Simulation summary

## hafnium titanium carbide (HfTi$_3$C$_2$) (P6$_3$/mmc), neutral nitrogen interstitial (N$_\text{i}$), simulation box of 48 atoms
vdW-DF3-opt1 results
electronic density of states near the Fermi level (within about 0.4 eV): 0.597 states/eV per atom

## yttrium iridium boride (YIr$_4$B$_4$) (P4$_2$/n), carbon dopant on a boron site (C$_\text{B}$), 1 of 16 replaced
DFT (PBEsol) results
electronic density of states near the Fermi level (within about 0.4 eV): 0.304 states/eV per atom

## Sn2SbSe4 (Fdd2), (100) surface, 6.9 Å film
hybrid DFT (HSE06) results
electronic density of states near the Fermi level (within about 0.2 eV): 0.277 states/eV per atom

## Sc$_2$S$_2$Se (Immm), (100) facet, d$_{slab}$ = 11.1 Å
GAM results
EA: 3.87 eV

## Cd$_4$HgSSe$_4$ (Imm2), (100) facet, d$_{slab}$ = 6.4 Å
DFT (PBEsol) results
ionization potential: 5.54 eV

## V-Au compound V$_5$Au (P2/m)
vdW-DF2 results
electronic density of states near the Fermi level (within about 0.4 eV): 1.174 states/eV per atom

## barium lanthanum hafnium oxide (Ba$_2$LaHfO$_6$) (C2/m), niobium dopant on a hafnium site (Nb$_\text{Hf}$), 1 of 4 replaced
DFT (r2SCAN) results
cell parameter a: 10.62 angstrom
unit-cell parameter b: 6.135 angstrom
c-axis lattice parameter: 6.211 angstrom
mean distance between the dopant and its 6 nearest neighbours: 2.005 angstrom
change in average atomic volume: -0.675 %

## Ba-Pt-Ag compound Ba$_4$PtAg$_2$ (C2/m)
hybrid DFT (HSE06) results
calculated band gap: 0.00 eV

## LaLu7Si8O28 (P1)
DFT (r2SCAN) results
Γ-point frequency of the computational cell's topmost phonon branch: 1064 cm-1
energy relative to the composition-weighted average of Lu$_2$Si$_2$O$_7$ and La$_2$Si$_2$O$_7$ in their P43212 forms: 11.50 meV per atom

## Rh-Co compound RhCo (P$\bar{3}$m1), (10$\bar{1}$0) facet, d$_{slab}$ = 9.0 Å
DFT-LDA results
remark: doubtful: it includes the strain energy of another functional's geometry
surface energy per unit area: 3.02 J/m²

## Ir3InB (Pm-3m), neutral In vacancy, 40-atom cell, from the pure elements
vdW-DF3-opt1 results
remark: doubtful: it includes the strain energy of another functional's geometry
E$_{form}$: 2.91 eV

## breathing pyrochlore CuGaCr$_4$S$_8$, neutral interstitial copper (Cu$_\text{i}$), 28-atom supercell, elemental reference states
hybrid DFT (HSE06) results
remark: not the ground state; doubtful: it includes the strain energy of another functional's geometry
E$_{form}$: 1.79 eV

## Ag$_2$Ga$_2$Se$_3$Te (C2), tin dopant on a gallium site (Sn$_\text{Ga}$), 1 of 8 replaced
revTPSS results
calculated electronic gap between occupied and empty levels: 0.000 eV

## barium ruthenium iron oxide (Ba$_3$RuFe$_2$O$_9$) (P$\bar{3}$m1), neutral iron vacancy (V$_\text{Fe}$), simulation box of 30 atoms
r²SCAN+rVV10 results
electronic density of states near the Fermi level (within about 0.4 eV): 0.279 states/eV per atom
degree of spin polarisation around E$_F$: 80.85 %
net spin magnetisation per cell: 16 μB
largest atomic spin magnetic moment: 3.721 μB

## Se (C2/c)
r²SCAN+D3(BJ) results
remark: doubtful: it relaxed to a cell whose proportions differ from the given one's by over 8%
m$_e$*: 0.22 m0

## Sr3Mg2 (P4/mbm), Ba substituting for Sr (4-fold site), 1 in 18
DFT (r2SCAN) results
change in average atomic volume: 0.647 %

## iron fluoride (FeF$_2$) (C2/m)
DFT (r2SCAN) results
remark: not the ground state
electronic density of states near the Fermi level (within about 0.2 eV): 0.450 states/eV per atom
degree of spin polarisation around E$_F$: -100 %
largest atomic spin magnetic moment: 3.728 μB
measured: FeF2 (P42/mnm): ordered moment 4.05 μB (for Fe, at a low temperature)

## A15 Nb$_3$Ge (Pm$\bar{3}$n), cobalt dopant on a germanium site (Co$_\text{Ge}$), 1 of 8 replaced
HISS results
electronic density of states near the Fermi level (within about 0.4 eV): 0.744 states/eV per atom

## tantalum vanadium telluride (TaV$_3$Te$_8$) (P$\bar{6}$m2)
HISS results
remark: doubtful: the cells may be in different spin or electronic states, so their differences needn't come from the stated change
largest atomic spin magnetic moment: 1.617 μB

## manganese iron lead silicide (Mn$_4$Fe$_2$PbSi) (P$\bar{4}$m2)
SOGGA11 results
remark: doubtful
net spin moment: 0.52 Bohr magnetons per atom

## AuAsTe (Cm)
DFT-LDA results
remark: doubtful: it includes the strain energy of another functional's geometry
E$_{form}$: -0.03 eV/atom

## Sn$_7$SiGe$_8$ (Cm), neutral germanium vacancy (V$_\text{Ge}$) (site 5 of 8), simulation box of 48 atoms
DFT (r2SCAN) results
remark: doubtful: a label or description may not fit the structure that was computed
mean outward relaxation of the nearest neighbours around the defect: -0.547 angstrom

## Ga$_6$TeSe$_2$S$_3$ (P3m1), zinc dopant on a gallium site (Zn$_\text{Ga}$) (site 3 of 6), 1 of 18 replaced
rev-vdW-DF2 results
calculated largest energy gap near the Fermi level: 0.315 eV
calculated electronic gap between occupied and empty levels: 0.000 eV

## barium tantalum oxide (BaTa$_2$O$_6$) (P$\bar{3}$1m)
DFT (PBEsol) results
C$_{33}$: 93.34 GPa
C$_{44}$: 30.84 GPa
VRH Poisson's ratio: 0.324
longitudinal acoustic velocity (polycrystalline average): 4.540 km/s
polycrystalline transverse sound velocity: 2.317 km/s
Debye characteristic temperature from elastic data: 310.3 K

## cesium iridium sulfide (Cs$_4$IrS$_4$) (C2/m)
hybrid DFT (HSE06) results
remark: not the ground state
m$_e$*: 1.51 m0

## hafnium titanium vanadium nitride (HfTiV$_2$N$_4$) (R3m), (11$\bar{2}$0) facet, d$_{slab}$ = 7.5 Å
hybrid DFT (HSE06) results
work function φ: 3.22 eV

## Ag$_2$HgSiSeTe$_3$ (Cm), (010) facet, d$_{slab}$ = 13.1 Å
DFT (PBEsol) results
surface energy per unit area: 0.35 J/m²

## Mn$_2$AsSb (P$\bar{6}$m2), (11$\bar{2}$0) facet, d$_{slab}$ = 3.7 Å
v2-sregTM results
electronic density of states near the Fermi level (within about 0.2 eV): 0.618 states/eV per atom
largest atomic spin magnetic moment: 3.631 μB

## calcium lead sulfide (CaPb$_4$S$_5$) (I4/m), antimony dopant on a lead site (Sb$_\text{Pb}$), 1 of 12 replaced
hybrid DFT (HSE06) results
substitutional energy: 1.91 eV

## hafnium tin selenide (Hf$_2$SnSe$_6$) (P$\bar{3}$1m), two-dimensional crystal, thickness of 4 layers
r²SCAN+D3(BJ) results
ionization potential: 6.11 eV

## epsilon-Ti$_2$N, strontium dopant on a titanium site (Sr$_\text{Ti}$), 1 of 16 replaced
optB88-vdW results
electronic density of states near the Fermi level (within about 0.4 eV): 0.635 states/eV per atom

## barium lanthanum palladium arsenide (BaLaPd$_2$As$_2$) (P$\bar{3}$m1), neutral lanthanum vacancy (V$_\text{La}$), 24-atom supercell, elemental reference states
BEEF-vdW results
remark: doubtful: it includes the strain energy of another functional's geometry
E$_{form}$: 5.07 eV